{"formula": "triclinic Mg8Cu9Be4", "sg": "P1, No. 1", "xc": "GGA-PBEsol", "enthalpy of formation [eV per atom]": 0.0}
{"formula": "K7AsS2", "sg": "Pnma", "xc": "HSE06+D3", "enthalpy of formation [eV per atom]": -0.9}
{"formula": "cubic ordered W0.5Mo0.5Re", "sg": "Fm-3m, No. 225", "xc": "LDA", "enthalpy of formation [eV per atom]": 0.1}
{"formula": "tetragonal ReAu3AlSi", "sg": "P4/nmm, No. 129", "xc": "r²SCAN", "enthalpy of formation [eV per atom]": -0.3}
{"formula": "hexagonal Y7Ga16Sb", "sg": "P6/mmm, No. 191", "xc": "r²SCAN", "enthalpy of formation [eV per atom]": -0.6}
{"formula": "tetragonal LiLa2FeO6", "sg": "I-42m, No. 121", "xc": "r2SCAN+U", "enthalpy of formation [eV per atom]": -2.5}
{"formula": "wurtzite GaAs", "sg": "P63mc, No. 186", "experimental value": "GaAs (F-43m): formation enthalpy -71 kJ/mol (298 K)", "xc": "SCAN", "enthalpy of formation [eV per atom]": -0.4}
{"formula": "zircon ThGeO4", "xc": "HSE", "enthalpy of formation [eV per atom]": -2.9}
{"formula": "rhombohedral Ba6BiAl(BO3)6", "sg": "R-3, No. 148", "xc": "r2SCAN+rVV10", "enthalpy of formation [eV per atom]": -3.0}
{"formula": "hexagonal NaTaTe2", "sg": "P63/mmc, No. 194", "xc": "r2SCAN+rVV10", "enthalpy of formation [eV per atom]": -0.6}
{"formula": "monoclinic Mg2ZnTe3", "sg": "C2/m, No. 12", "xc": "r2SCAN+rVV10", "enthalpy of formation [eV per atom]": -0.8}
{"formula": "tetragonal Ba3ScPt2Zn2O3", "sg": "P4/nmm, No. 129", "xc": "r²SCAN", "enthalpy of formation [eV per atom]": -2.0}
{"formula": "tetragonal Zr3Ge2", "sg": "P4/mbm, No. 127", "xc": "r²SCAN", "enthalpy of formation [eV per atom]": -0.9}
{"formula": "orthorhombic BiIn2O3F3", "sg": "P21212, No. 18", "xc": "r2SCAN+rVV10", "enthalpy of formation [eV per atom]": -2.2}
{"formula": "monoclinic CdGe(SO4)2", "sg": "C2/m, No. 12", "xc": "r²SCAN", "enthalpy of formation [eV per atom]": -1.4}
{"formula": "triclinic Ba7LaMnNb15O48", "sg": "P1, No. 1", "xc": "r²SCAN", "enthalpy of formation [eV per atom]": -3.1}
{"formula": "orthorhombic Ba2YCu3O7", "sg": "Pmmm, No. 47", "experimental value": "formation enthalpy -2660 kJ/mol (solution calorimetry)", "xc": "r²SCAN", "enthalpy of formation [eV per atom]": -2.1}
{"formula": "orthorhombic CuTa2Se4", "sg": "Pmn21, No. 31", "xc": "r²SCAN", "enthalpy of formation [eV per atom]": -0.8}
{"formula": "monoclinic Ba3YIn2O4", "sg": "P21/m, No. 11", "xc": "r²SCAN", "enthalpy of formation [eV per atom]": -2.4}
{"formula": "trigonal HfTaW2C4", "sg": "P-3m1, No. 164", "xc": "r²SCAN", "enthalpy of formation [eV per atom]": -0.4}
{"formula": "orthorhombic Ca7MgZn8O16", "sg": "Pmn21, No. 31", "case": "no spin", "xc": "r2SCANh", "enthalpy of formation [eV per atom]": -2.4}
{"formula": "orthorhombic CsZr28Se30", "sg": "Pmm2, No. 25", "xc": "r²SCAN", "enthalpy of formation [eV per atom]": -1.6}
{"formula": "hexagonal RhCu3H", "sg": "P63mc, No. 186", "xc": "r²SCAN", "enthalpy of formation [eV per atom]": 0.0}
{"formula": "orthorhombic Ni2Pd4AgAu3", "sg": "Pmma, No. 51", "xc": "r2SCAN+rVV10", "enthalpy of formation [eV per atom]": -0.1}
{"formula": "Co4Sc3Cr2V3O16", "sg": "P21", "xc": "r²SCAN", "enthalpy of formation [eV per atom]": -2.5}
{"formula": "trigonal In11Ga12Sn2P23", "sg": "P3m1, No. 156", "xc": "HSE", "enthalpy of formation [eV per atom]": -0.3}
{"formula": "triclinic Pb3Sc4O12", "sg": "P-1, No. 2", "xc": "r²SCAN", "enthalpy of formation [eV per atom]": -2.4}
{"formula": "tetragonal LiCuO", "sg": "I4/mmm, No. 139", "experimental value": "formation enthalpy -391.9 kJ/mol (powder, 298 K, oxide melt drop solution calorimetry)", "xc": "r²SCAN", "enthalpy of formation [eV per atom]": -1.3}
{"formula": "tetragonal Li4Zn3S5", "sg": "I-4m2, No. 119", "xc": "r²SCAN", "enthalpy of formation [eV per atom]": -1.2}
{"formula": "Ag5Al3Se6I2", "sg": "I-43m", "xc": "r2SCAN+rVV10", "enthalpy of formation [eV per atom]": -0.6}
{"formula": "orthorhombic Ba2AuO3", "sg": "Immm, No. 71", "xc": "r2SCAN+rVV10", "enthalpy of formation [eV per atom]": -2.1}
{"formula": "trigonal CsLuW2O8", "sg": "P-3m1, No. 164", "xc": "r²SCAN", "enthalpy of formation [eV per atom]": -2.7}